Calculated properties

We ran DFT-r2SCAN on Ga₇As₅Sb₂ [I-4m2, No. 119] and found that its calculated direct band gap is 0.453 eV.

We ran DFT-r2SCAN on CaZr₂Pt₂ [I4/mmm, No. 139] and found that its out-of-plane (c-axis) ρλ product is 14.34 10⁻¹⁶ Ω m².

When ZrTiPt₂Si₂ [P-4m2, No. 115] is calculated with DFT-PBEsol, the E_f is -1.01 eV atom⁻¹.

We ran PET-MAD-S 1.6 (machine-learned potential) on L12 NbIr₃ (+2% axial strain in the [110] direction) (remark: without LO-TO splitting) and found that its maximum zone-center phonon frequency (no LO-TO splitting) is 172 cm⁻¹.

We ran DFT (LDA) on ScGaB₂N₄ [Cmmm, No. 65] and found that its atomic volume is 8.2 A^3/atom.

We ran DFT-PBEsol on BeInAlSe₃S [P1, No. 1] and found that its E_f is -0.75 eV atom⁻¹.

In the lab, HfSiO4 (I41/amd) shows a static permittivity of 9.71 (powder, LCR meter at 1 MHz). We ran DFT-PBEsol on scheelite-type HfSiO₄ [I4₁/a, No. 88] and found that its static dielectric constant is 14.9.

We ran DFT-PBEsol on TeSO₄ [Ima2, No. 46] and found that its hole effective mass mh* harmonically averaged over directions is 2.793 mₑ.